When monoclinic Gd2MoO6 is calculated with r²SCAN (remark: without LO-TO splitting), the highest-frequency Γ mode without LO–TO splitting is 867 cm⁻¹.
We ran r2SCANh on Zn5Si3P6Te2 [#217] (remark: without LO-TO splitting) and found that its highest-frequency Γ mode without LO–TO splitting is 465 cm⁻¹.
We ran r²SCAN on LuB3O6 [#9] (remark: without LO-TO splitting) and found that its highest-frequency Γ mode without LO–TO splitting is 1495 cm⁻¹.
When Rb4Re2O9 [#1] is calculated with r²SCAN (remark: without LO-TO splitting), the highest-frequency Γ mode without LO–TO splitting is 924 cm⁻¹.
We ran r²SCAN on wolframite-type ScTaO4 [#13] (remark: without LO-TO splitting) and found that its highest-frequency Γ mode without LO–TO splitting is 831 cm⁻¹.
When CoSnTa2O8 [#15] is calculated with r2SCAN+U (remark: without LO-TO splitting), the highest-frequency Γ mode without LO–TO splitting is 831 cm⁻¹.
When Na3Mg6Al(PO4)6 [#167] is calculated with r²SCAN (remark: without LO-TO splitting), the highest-frequency Γ mode without LO–TO splitting is 1147 cm⁻¹.
When SnBrF [P21/c] is calculated with r²SCAN (remark: without LO-TO splitting), the highest-frequency Γ mode without LO–TO splitting is 360 cm⁻¹.
When La8LuSc5Al2O24 [#2] is calculated with r²SCAN (remark: without LO-TO splitting), the highest-frequency Γ mode without LO–TO splitting is 702 cm⁻¹.
We ran HSEsol on GaSI7 [#7] (remark: without LO-TO splitting) and found that its highest-frequency Γ mode without LO–TO splitting is 312 cm⁻¹.
We ran r2SCAN+U on NiTa2O6 [P321] (remark: without LO-TO splitting) and found that its highest-frequency Γ mode without LO–TO splitting is 887 cm⁻¹.
We ran r2SCAN+D4 on Bi4As4O11S [#1] (remark: without LO-TO splitting) and found that its highest-frequency Γ mode without LO–TO splitting is 724 cm⁻¹.
When Bi3S4Br [#12] is calculated with r²SCAN (remark: without LO-TO splitting), the highest-frequency Γ mode without LO–TO splitting is 293 cm⁻¹.
When WO3 [Fd-3m] is calculated with r²SCAN (remark: without LO-TO splitting), the highest-frequency Γ mode without LO–TO splitting is 986 cm⁻¹.
We ran r2SCANh on SiC [Pa-3] (remark: without LO-TO splitting) and found that its highest-frequency Γ mode without LO–TO splitting is 918 cm⁻¹. As measured, SiC (3-layer polytype, F-43m) has a highest zone-centre phonon of 795 cm⁻¹ (Raman).
When BiFe2SbO6 [#146] is calculated with r2SCAN+U (remark: without LO-TO splitting), the highest-frequency Γ mode without LO–TO splitting is 686 cm⁻¹.
We ran r²SCAN on Hf2ON2 [#1] (remark: without LO-TO splitting) and found that its highest-frequency Γ mode without LO–TO splitting is 798 cm⁻¹.
When cubic SrHfO3 [#221] is calculated with r2SCANh (remark: without LO-TO splitting), the highest-frequency Γ mode without LO–TO splitting is 596 cm⁻¹.
When Ga2GeS [#122] is calculated with r2SCANh (remark: without LO-TO splitting), the highest-frequency Γ mode without LO–TO splitting is 304 cm⁻¹.
When BiInO3 [#161] is calculated with r2SCANh (remark: without LO-TO splitting), the highest-frequency Γ mode without LO–TO splitting is 639 cm⁻¹.
We ran r²SCAN on Sc2O3 [#38] (remark: without LO-TO splitting) and found that its highest-frequency Γ mode without LO–TO splitting is 642 cm⁻¹. As measured, Sc2O3 (Ia-3) has a highest zone-centre phonon of 669 cm⁻¹ (powder, Raman).
We ran r²SCAN on LiVO3 [#4] (remark: without LO-TO splitting) and found that its highest-frequency Γ mode without LO–TO splitting is 1002 cm⁻¹.
When Rb2HfO3 [#36] is calculated with r²SCAN (remark: without LO-TO splitting), the highest-frequency Γ mode without LO–TO splitting is 798 cm⁻¹.
When Li2Si(CN2)3 [R-3c] is calculated with r2SCANh (remark: without LO-TO splitting), the highest-frequency Γ mode without LO–TO splitting is 2346 cm⁻¹.
We ran r2SCAN+rVV10 on Rb2TiAs2 [#72] (remark: without LO-TO splitting) and found that its highest-frequency Γ mode without LO–TO splitting is 374 cm⁻¹.
We ran r2SCAN+rVV10 on SrCN2 [#58] (remark: without LO-TO splitting) and found that its highest-frequency Γ mode without LO–TO splitting is 2080 cm⁻¹.
When LuZn2Hf2F15 [#161] is calculated with PBE0 (remark: without LO-TO splitting), the highest-frequency Γ mode without LO–TO splitting is 658 cm⁻¹.
We ran PBE0 on Ca2Ti3O8 [#166] (remark: without LO-TO splitting) and found that its highest-frequency Γ mode without LO–TO splitting is 693 cm⁻¹.
When CuTiNbO5 [P21] is calculated with HSE06 (remark: without LO-TO splitting), the highest-frequency Γ mode without LO–TO splitting is 954 cm⁻¹.
We ran r²SCAN on CaMgMn2O4 [#166] (remark: without LO-TO splitting) and found that its highest-frequency Γ mode without LO–TO splitting is 594 cm⁻¹.
When rhombohedral BaTiO3 [#160] is calculated with r²SCAN (remark: without LO-TO splitting), the highest-frequency Γ mode without LO–TO splitting is 544 cm⁻¹. When BaTiO3 (R3m) is measured, the highest zone-centre phonon is 522 cm⁻¹ (single crystal, Raman scattering).
When GaVO4 [#2] is calculated with r2SCAN+U (remark: without LO-TO splitting), the highest-frequency Γ mode without LO–TO splitting is 1036 cm⁻¹.